Task: estimate the DFT (r2SCAN) result for Ti₅FeSn₂ (Amm2, No. 38) (at p = 15 GPa).
Answer: total magnetic moment per atom 0.1 μB per atom

In experiments on Fe0.25Pt0.75 (alloy, Fm-3m), the saturation moment per atom is 0.94 μB (4.2 K, magnetization).
Q: What does DFT-PBE give for L12 Pt₃Fe (Pm-3m, No. 221) (remark: not the ground state)?
A: The total magnetic moment per atom is 1.1 μB per atom.

Q: What does rVV10 give for CuIn₂O₄ (Fd-3m, No. 227)?
A: The total magnetic moment per atom is 0.1 μB per atom.

Q: What does PBE0 give for RbMnSb (P4/nmm, No. 129)?
A: The total magnetic moment per atom is 0.0 μB per atom.

Task: estimate the DFT (r2SCAN) result for Ba₄V₃O₁₀ (Fmm2, No. 42).
Answer: total magnetic moment per atom 0.2 μB per atom

Task: estimate the DFT-PBE result for stannite Cu₂CoSnSe₄ (+2.4% (110) biaxial strain).
Answer: total magnetic moment per atom 0.3 μB per atom

In the lab, SmRuSi (P4/nmm) shows a saturation moment per atom of 0.05 μB (magnetization).
Task: estimate the DFT-PBE result for SmRuSi (P4/nmm, No. 129).
Answer: total magnetic moment per atom 2.0 μB per atom

Q: What does rSCAN give for CrVO₄ (Cmmm, No. 65) (Cmmm starting structure)?
A: The total magnetic moment per atom is 0.5 μB per atom.

Measurements on unstrained CoNi3 (alloy, Fm-3m) find a saturation moment per atom of 0.9625 μB (magnetic induction).
Task: estimate the DFT (LDA) result for CoNi₃ (I4/mmm, No. 139) (ε = +3% along [001], all other strain components zero).
Answer: total magnetic moment per atom 0.9 μB per atom

Task: estimate the DFT-PBE result for Fe2SSe (P21/m) (-3% uniaxial strain along [100]).
Answer: total magnetic moment per atom 0.0 μB per atom

Q: What does SCAN give for FeCo₂S₄ (C2/m, No. 12)?
A: The total magnetic moment per atom is 0.3 μB per atom.

Q: What does r2SCAN+rVV10 give for LaFe₂TiO₆ (P3m1, No. 156) (lattice parameters set to LaLu₂TiO₆ values)?
A: The total magnetic moment per atom is 0.9 μB per atom.